Simulation summary

1. Te (P3121), -0.5% uniaxial strain along [0001]: PBEsol+D3(BJ) (remark: doubtful: it relaxed to a cell whose proportions differ from the given one's by over 8%) V/N 31.0 Å3/atom [expt.: unstrained Te (P3121): volume 34.00 Å³/atom (diffraction)]